Simulation summary

compound & symmetry & case & method & remark & result & measured \\
\hline
monoclinic PbCd$_{3}$Se$_{3}$S & Cm, no. 8 & - & DFT-r2SCAN & - & formation energy from the elements -0.7 eV atom⁻¹ & - \\
rhombohedral Na$_{2}$ScO$_{6}$Cl & R$\bar{3}$, no. 148 & - & sX-LDA & - & computed bandgap 4.0 eV & - \\
BaSn2Ge2 & I4/mmm & - & PET-OMat-S (machine-learned potential) & - & arithmetic mean of the Voigt and Reuss shear moduli 6.27 GPa; VRH Young's modulus 17.99 GPa; C11 50.99 GPa; C12 40.70 GPa; C13 43.04 GPa; C33 72.06 GPa & - \\
monoclinic Bi$_{4}$P$_{2}$Se$_{3}$S & Cm, no. 8 & - & PET-OMAD-S (machine-learned potential) & - & average volume per atom 25 Å^3/atom & - \\
tetragonal KLi$_{2}$SeCl & I4mm, no. 107 & - & SCAN+rVV10 & - & directionally averaged hole effective mass (harmonic mean) 1.427 m0 & - \\
OsB & Immm & - & DFT-r2SCAN & - & electron-phonon coupling parameter 0.319; electronic mean free path at T = 300 K 12.42 nm & - \\
orthorhombic La$_{2}$CuBiS$_{5}$ & Ima2, no. 46 & - & DFT-r2SCAN & - & average volume per atom 22 Å^3/atom & - \\
Cu3PTe4 & P-43m & - & DFT-HSE06 & - & average volume per atom 26 Å^3/atom & - \\
B2 RhAl & Pm$\bar{3}$m, no. 221 & uniaxial strain ∥ [110]: +2% & DFT-r2SCAN & - & electronic DOS in a window of about ±0.2 eV centered on the Fermi energy 0.284 states/eV per atom; Fermi velocity averaged over the Fermi surface 5.553 10⁵ m/s; strain energy per atom 4.731 meV per atom; longitudinal stress in uniaxial tension (+) or compression (−) 5.711 GPa & - \\
tetragonal NaH$_{2}$N & P$\bar{4}$2$_{1}$m, no. 113 & under biaxial strain of -1% in the (001) plane & rVV10 & without LO-TO splitting & top zone-centre optical mode 3267 cm^-1 & unstrained NaH2N (Fddd): highest zone-centre phonon 3261 cm⁻¹ (powder, 295 K, Raman spectroscopy) \\
ThCr2Si2-type SrCo2Si2 & I4/mmm & +0.5% biaxial strain in the (001) plane & DFT-r2SCAN & - & average volume per atom 17 Å^3/atom & - \\
SnGe6Si & R3m & - & PET-OMAD-S (machine-learned potential) & - & average volume per atom 24 Å^3/atom & - \\
tetragonal Ba$_{2}$AgAu$_{4}$As$_{3}$ & P$\bar{4}$m2, no. 115 & - & DFT-HSE06 & - & computed bandgap 0.0 eV & - \\
cubic TiGa$_{3}$N$_{4}$ & Pm$\bar{3}$m, no. 221 & - & PET-OMAD-S (machine-learned potential) & - & transverse acoustic velocity v$_{T}$ in polycrystalline form 4.673 km/s; Θ$_{D}$ (elastic) 728.5 K & - \\
cubic TaRuAs & F$\bar{4}$3m, no. 216 & - & DFT-PBEsol & doubtful & mean high-frequency relative permittivity 19.95; zero-frequency electronic refractive index (directional average) 4.467 & - \\
rhombohedral CdZn$_{6}$Te$_{7}$ & R3m, no. 160 & - & Stillinger-Weber (force field) & without LO-TO splitting & top zone-centre optical mode 276 cm^-1 & - \\